Computed values

pyrochlore Yb₂Ti₂O₇ | DFT (r2SCAN) | incompressibility: 203 GPa; vs measured: bulk modulus 219 GPa (high-pressure X-ray diffraction)
Ba7SrAs16S32 (P1) | HSEsol | heat of formation: -0.8 eV per atom
triclinic Li₅Ni₃Mn₂O₁₀ (P1) | r2SCAN+U | shear modulus: 80 GPa | tensile modulus: 200 GPa
tetragonal AgZn₂GaS₄ (I4̄2m) | HSE06+D3 | calculated band gap: 2.8 eV
tetragonal LiAgIn₂S₄(110) surface (I4̄) | r2SCAN+rVV10 | surface energy γ: 0.6 J m-2
orthorhombic La₆CoPb₂(131) surface (Amm2) | DFT (r2SCAN) | surface energy γ: 0.7 J m-2
orthorhombic K₂Nb₃Se₆ (Amm2) | DFT (r2SCAN) (remark: with most of the surface rearranged) | mean surface energy of the equilibrium morphology: 0.53 J m-2 | surface area fraction of the dominant form on the equilibrium crystal shape: 37 % | flatness of the minimum-surface-energy crystal shape: 1.68 | crystal elongation from the Wulff construction: 1.18 | sphericity of the equilibrium crystal shape: 0.87 | formation energy of a 5 nm nanoparticle: -1.098 eV per atom
Ba3SeO6 (R-3), (11-20) surface | DD-RSH-CAM, as a correction to r2SCAN (remark: about 1.2 eV less on a face of like energy) | electron affinity χ calculated with DD-RSH-CAM: 0.72 eV | DD-RSH-CAM ionization potential of the most stable surface: 7.20 eV
monoclinic CuIn₂AsTe₂(010) surface (Cc) | the study of adsorption in HSE06 (starting from r2SCAN+rVV10's structures) | H adsorption energy (HSE06): 0.10 eV
rhombohedral Na₈Si₇O₁₈(112̄3) surface (R3̄m) | DFT (r2SCAN) (remark: may be polar) | surface energy γ: 1.4 J m-2
BaNd2S4 (I-42d), P on S's site | the study of a defect (r2SCAN+rVV10, against HSE06's band edges) | E_form (mid-gap Fermi level, growth conditions favoring the defect): 1.21 eV
monoclinic Ag₂Al₂Te₃Se (C2) | DFT (r2SCAN) | electronic dielectric permittivity εel (r2SCAN meta-GGA): 7.27
tetragonal TaW₄Mo₄ (I4/mmm) | DFT (r2SCAN) (remark: +2.94 eV on another face) | difference in adsorption energies (C minus O) at the r²SCAN level: 3.60 eV
tetragonal Ba₃O₂ (I4₁md) | r2SCAN+rVV10 | calculated band gap: 0.0 eV
Mg24ZnNi7O32 (Pm-3m) | r2SCAN+U | calculated band gap: 3.2 eV
CaLa8Ir4 (I4/m) | DFT (r2SCAN) | magnetization M: 0.0 μB/atom
ScAu4 (I4/m) | DFT (r2SCAN) | incompressibility: 144 GPa
rhombohedral Sr₂Pt (R3̄m) | optB86b-vdW | V/N: 37 Å3/atom
orthorhombic Zn₄TeSe₃ (Pmm2) | r2SCAN+rVV10 | shear modulus: 28 GPa | tensile modulus: 74 GPa
triclinic Ba₇MgW₈O₃₂ (P1) | B3LYP | calculated band gap: 6.3 eV
tetragonal PbLa₂Te₄ (I4̄2d) | r2SCAN+rVV10 | V/N: 33 Å3/atom
triclinic Fe₁₃Ge₂ (P1̄) | DFT (r2SCAN) | density ρ: 8.07 g/cm^3 | decomposition energy (negative if stable): 11 meV atom⁻¹ | cohesive energy: 4.61 eV per atom | density of states at the Fermi level: 0.51 per eV per atom
hexagonal LiMg₅Ga₃ (P6₃/mcm) | DFT (r2SCAN) | magnetization M: 0.0 μB/atom
cubic PbCd₁₂Zn₃Se₁₆ (I4̄3m) | hybrid DFT (HSE06) | calculated band gap including spin-orbit coupling: 1.42 eV